Simulation summary

compound, space group, system, functional, remark, result, experiment
Au5Li6Na, "Immm, no. 71", (123) surface plane, r2SCAN meta-GGA, -, electron work function 3.2 eV, -
Cu3Ti, "P4/nmm, no. 129", -, r2SCAN meta-GGA, -, ρ 7.70 g/cm3; signed distance to the hull of all other phases (positive above) 80 meV/atom; crystal binding energy relative to isolated atoms 4.12 eV per atom; D(EF) 0.39 per eV per atom, -
YSbO4, P21/c, no spin, r2SCAN meta-GGA, -, ρ 6.09 g/cm3; crystal binding energy relative to isolated atoms 5.63 eV per atom, -
α-GeTe, R3m, (0001) surface, r2SCAN+D4, may be polar, surface formation energy 0.3 J m⁻², -
PrMnSi, P4/nmm, -, r2SCAN meta-GGA, -, minimum site-exchange energy of two unlike atoms 2.08 eV, -
magnesium niobate, "P42/mnm, no. 136", -, HSE06 hybrid DFT, -, computed electronic band gap 3.6 eV, "MgNb2O6 (Pbcn): optical gap = 4.2 eV (single crystal, 15 K, optical absorption edge)"
ordered Mg0.5Cd0.5GeAs2, "I-4, no. 82", Fe interstitial defect, "r2SCAN+rVV10, against HSE06's band edges", -, EC − ED 0.10 eV; deepest defect level measured from the nearest band edge 0.24 eV, -
O4PrScSr, "P212121, no. 19", -, HSE06 hybrid DFT, -, mean atomic volume 15 Å³ per atom, -